{"compound": "BaCaTi2O6", "space_group": "Fm-3m", "system": "(001) plane strained biaxially by -2.4%", "method": "rigid-ion Morse (force field)", "volume [Å³ per atom]": 11.9}
{"compound": "ordered HgS0.2Te0.8", "space_group": "R3m", "method": "SevenNet-l3i5 (machine-learned potential)", "remark": "without LO-TO splitting", "highest zone-center phonon frequency [cm⁻¹]": 217}
{"compound": "PdAuSn8", "space_group": "C222", "system": "at 2 GPa", "method": "DFT-PBEsol", "volume [Å³ per atom]": 23.9}
{"compound": "Ba4Zr3VO12", "space_group": "P4/mmm", "method": "PBE+U", "calculated gap between filled and empty bands at the mesh's k-points, which can be wider than the band gap (0 if under 0.1 eV) [eV]": 1.12}
{"compound": "Mo2Ru3", "space_group": "P-3m1", "method": "DFT-PBEsol", "density of states within about 0.2 eV of the Fermi level [states/eV per atom]": 0.987}
{"compound": "Sn3SeTe2", "space_group": "C2/m", "system": "+1.6% uniaxial strain along [010]", "method": "DFT-r2SCAN", "energy relative to the unstrained cell [meV/atom]": 1.234, "uniaxial stress, positive in tension [GPa]": 0.824}
{"compound": "BiVSe4", "space_group": "Cm", "system": "external pressure of 2 GPa", "method": "PBE+D3(BJ)", "net magnetic moment [μB per atom]": 0.04}
{"compound": "fcc copper", "system": "external pressure of 10 GPa", "method": "rSCAN", "volume [Å³ per atom]": 10.9, "observed": "Cu (Fm-3m) at ambient pressure: volume = 11.81 Å³/atom (diffraction)"}
{"compound": "AgGaSn", "space_group": "I4mm", "system": "(001) plane strained biaxially by -1%", "method": "MACE-MPA-0 (machine-learned potential)", "energy relative to the unstrained cell [meV/atom]": 0.589, "mean in-plane stress, positive in tension [GPa]": -0.435}
{"compound": "FeGa3", "space_group": "P42/mnm", "method": "DFT (LDA)", "remark": "doubtful", "mean electron effective mass [electron masses]": 1.01}
{"compound": "Zn4SnSiO8", "space_group": "I-4", "system": "(110) plane strained biaxially by -1%", "method": "HSE06@PBE", "calculated smallest direct gap [eV]": 3.647}
{"compound": "BeSO4", "space_group": "I-4", "method": "DFT-PBE", "calculated smallest direct gap [eV]": 7.310}
{"compound": "BiSbS3", "system": "sheet", "method": "HSE06@PBE", "remark": "doubtful", "electron affinity [eV]": 5.16}
{"compound": "TiW3C2N2", "space_group": "P3m1", "method": "DFT-PBE", "density of states within about 0.2 eV of the Fermi level [states/eV per atom]": 0.369}
{"compound": "FeCoC2", "space_group": "Pmc21", "system": "keeping the FeCoB2 lattice", "method": "vdW-DF-cx", "density of states within about 0.2 eV of the Fermi level [states/eV per atom]": 0.603, "spin polarisation near the Fermi level [%]": 24.45, "largest spin moment on one atom [μB]": 0.237}
{"compound": "MoW2N3", "space_group": "I4/mmm", "system": "external pressure of 6 GPa", "method": "r2SCAN+SOC", "density of states within about 0.2 eV of the Fermi level [states/eV per atom]": 0.300}
{"compound": "NbVN2", "space_group": "Pmm2", "system": "(001) plane strained biaxially by +0.75%", "method": "DFT-r2SCAN", "calculated band gap [eV]": 0.00}
{"compound": "InGa3TeSe3", "space_group": "P3m1", "system": "(0001) plane strained biaxially by -0.8%", "method": "PBEsol+D3(BJ)", "hole mass (harmonic mean over directions) [m_e]": 0.159}
{"compound": "WMoS4", "system": "sheet, +1% uniaxial strain in its plane, at right angles to a shortest lattice vector", "method": "DFT-PBEsol", "calculated smallest direct gap [eV]": 1.781}
{"compound": "Mn2GaAl2Si", "space_group": "P4mm", "method": "DFT (LDA)", "net magnetic moment [μB per atom]": 0.60}
{"compound": "NbWS4", "space_group": "P-6m2", "system": "(0001) plane strained biaxially by +4.5%", "method": "PBE+D3(BJ)", "remark": "without LO-TO splitting", "highest zone-center phonon frequency [cm⁻¹]": 405}
{"compound": "MnGa2SiO6", "space_group": "P-6m2", "system": "at 3 GPa", "method": "PET-OMat-S (machine-learned potential)", "volume [Å³ per atom]": 10.8}
{"compound": "CrVS4", "space_group": "P-6m2", "method": "rev-vdW-DF2", "net magnetic moment [μB per atom]": 0.09}
{"compound": "GaAlB2N4", "space_group": "Amm2", "system": "-1% uniaxial strain along [100]", "method": "DFT-PBEsol", "mean electron effective mass [electron masses]": 0.48}
{"compound": "In2AlAs2Sb", "space_group": "I-4m2", "method": "DFT-PBE", "lattice constant a [Å]": 4.371, "lattice constant c [Å]": 18.51, "density [g/cm³]": 4.961, "mean distance to the nearest neighbour [Å]": 2.635}
{"compound": "LaCrGa4", "space_group": "Pmma", "method": "DFT-PBE", "largest spin moment on one atom [μB]": 2.220}
{"compound": "GeBi2Se2Te2", "space_group": "R3m", "method": "PW91", "calculated band gap [eV]": 0.00}
{"compound": "fcc platinum", "method": "SCAN", "density of states within about 0.2 eV of the Fermi level [states/eV per atom]": 1.604, "mean Fermi velocity [10⁵ m/s]": 4.550}
{"compound": "Fe2RhCo", "space_group": "Fm-3m", "method": "DFT-PBEsol", "lattice constant a [Å]": 5.780, "density [g/cm³]": 9.407, "mean distance to the nearest neighbour [Å]": 2.503}
{"compound": "Cd2Sb2Te5", "space_group": "P-3m1", "method": "PET-OMat-S+D3(BJ) (machine-learned potential)", "lowest optical phonon at the zone centre (negative if imaginary) [cm⁻¹]": 31.21}
{"compound": "HfSi3O8", "space_group": "Immm", "method": "MACE-MPA-0+D3(BJ) (machine-learned potential)", "formation energy [eV per atom]": -2.99}
{"compound": "manganese nickel nitride (Mn3NiN)", "space_group": "P4/mmm", "system": "uniaxially strained by -1% along [110]", "method": "DFT-PBEsol", "remark": "doubtful", "uniaxial stress, positive in tension [GPa]": -3.455}